r2SCAN run on zinc metagermanate (ZnGeO₃) in No. 38 finished: volume per atom = 14 Å3/atom
OFR2 run on T2-MgAl₂C₂ finished: volume per atom = 11 Å3/atom [lab value: volume 11.49 Å³/atom (298 K, diffraction)]